Calculated properties

O₅PV in P4/nmm | r2SCAN+U | volume 11.8 Å³/atom; vs lab value: O5PV (Pnma): volume 11.87 Å³/atom (diffraction)
Cl₃I₄P in Cm | r2SCAN+D4 | net moment 0.00 μB/atom
CsO₆PS in P2₁ | DFT-HSE06 | calculated band gap 6.97 eV
Fe₂S₄V in Cc, element: Fe | PBEsol+U+V (U and V by linear response) | largest moment of an atom by PBEsol+U+V 3.72 μB
NiRhSe₂ in P3̄m1 | DFT-r2SCAN | density 8.04 g/cm³ | energy above competing phases 117 meV/atom | cohesive energy 4.09 eV/atom | states at Fermi level 0.32 per eV per atom
B₂H₇K in Imm2 | DFT-PBE | density 0.91 g/cm³ | cohesive energy 3.17 eV/atom
CrNaRb₂S₄ in Fddd | DFT-r2SCAN | largest atomic moment 1.01 μB | magnetisation 0.00 T | lead of parallel spins over the best other order -1 meV per magnetic atom
GeS₃Tl₂ in P1̄ | an optimally tuned hybrid (PBE-based, with a spin-orbit correction) | calculated excess of the least direct gap over the band gap, by the optimally tuned hybrid 0.18 eV
CuK₂Mn₃P₃ in Ama2 | DFT-r2SCAN | net moment 0.00 μB/atom
LiNbO3-type O₃SnZn in R3c | r2SCANh | net moment 0.00 μB/atom
BaAc2Si2O8 in R-3 | DFT-r2SCAN | volume 14.0 Å³/atom
AsCsCu₂ in Fd3̄m | r2SCAN+rVV10 | net moment 0.00 μB/atom